DFT results

Formula, Symmetry, Case, Theory, Result, measured
cubic Ba2ZrTiO6, Fm-3m, at a pressure of 5 GPa, PET-OMat-S+D3(BJ) (machine-learned potential), cell volume per atom 13.4 Å^3/atom, -
monoclinic Cd4SSeTe2, Pm, -, GGA-PBE, "computed direct gap Eg,dir 0.565 eV", -
cubic Co2FeCd, Fm-3m, -, LDA (VWN), average DOS within approximately ±0.2 eV of the Fermi level 0.959 states/eV per atom; mean magnitude of the group velocity on the Fermi surface 2.572 10⁵ m/s; spin polarization P close to the Fermi level -57.49 %; largest local spin magnetic moment μ_spin 2.742 μ_B, -
MgCl2, P63/mmc, -, PET-OMat-S (machine-learned potential), cell volume per atom 26.5 Å^3/atom, MgCl2 (P-3m1): volume 22.68 Å³/atom (diffraction)